First-principles data

According to rSCAN, ZnHg2BiI3 (zinc mercury bismuth iodide) (space group Pm) (remark: doubtful: it includes the strain energy of another functional's geometry) has a ΔEf of -0.35 eV/atom.

At the LDA level, the point defect Bi_Si in LaCu2GeSi (space group I4mm) (1 in every 5 substituted) shows a DOS near EF (about ±0.4 eV) of 0.248 states/eV per atom.

At the HSE level, the (10-10) face of Mg-Fe-Ga compound Mg2FeGa3 (space group P63/mmc) (13.5-Å-thick slab) shows a theoretical band-gap energy of 0.00 eV.

According to vdW-DF-C09, a 2D form of In4Se3S (remark: doubtful) has an ionisation energy of 6.19 eV.

According to HISS, the La-Ag-Al compound La5Ag4Al (space group P4/mmm) has a DOS near EF (about ±0.2 eV) of 0.579 states/eV per atom.

According to r2SCAN+rVV10, In substituting for Pb in α-PbO (space group P4/nmm) (1 in 16) has a total spin moment ms of the cell of 1 Bohr magnetons and a largest atomic spin magnetic moment of 0.258 Bohr magnetons.

According to PET-OMat-S (machine-learned potential), the (010) face of Mg3Zn3S5Se (space group Cm) (5.9-Å-thick slab) has an E_surf of 0.51 J m-2.

Experimentally, PuAs (Fm-3m) has an ordered moment of 0.67 μB (for Pu). At the HSE12s level, PuAs (space group Fm-3m) shows a DOS near EF (about ±0.4 eV) of 1.429 states/eV per atom, a spin polarisation of the electronic states near the Fermi level of 96.80 % and a largest atomic spin magnetic moment of 4.938 Bohr magnetons.

According to r²SCAN, Ti3MnO8 (titanium manganese oxide) (space group Cm) has a net magnetic moment μ of 0.25 μB/atom.

According to GGA-PBEsol, a neutral Co vacancy (site 1 of 5) in IrCo14Pt (space group P4/mmm) (32-atom cell) has an average displacement of first-nearest-neighbor atoms away from the defect site of -0.026 angstrom and a largest host-atom relaxation distance of 0.046 angstrom.

According to GGA-PBEsol, Au substituting for Rh in ZrRhPdNi (space group Pmmm) (1 in 8) has a DOS near EF (about ±0.4 eV) of 0.749 states/eV per atom and a largest atomic spin magnetic moment of 0.000 Bohr magnetons.

At the HSE level, the (10-10) face of Hf6CuTe2 (hafnium copper telluride) (space group P-62m) (6.5-Å-thick slab) shows a DOS near EF (about ±0.2 eV) of 0.852 states/eV per atom.

According to HISS, the (11-20) face of ZnInAsSe (space group R3m) (8.3-Å-thick slab) (remark: doubtful: it includes the strain energy of another functional's geometry) has an E_surf of 0.48 J m-2.

At the mBEEF level, the (010) surface of Pb3SeTe2 (space group C2/c) (13.4 Å film) shows a theoretical minimum direct energy gap of 1.190 eV.

At the PET-OMat-S+D3(BJ) (machine-learned potential) level, the point defect Bi_Te (site 1 of 3) in MgTe (magnesium telluride) (space group R3m) (1 in every 21 substituted) shows a substitutional energy of 2.28 eV.

At the r²SCAN level, TaSi2 (tantalum silicide) (space group P3212) shows an a of 4.778 angstrom and a lattice parameter c of 6.559 angstrom.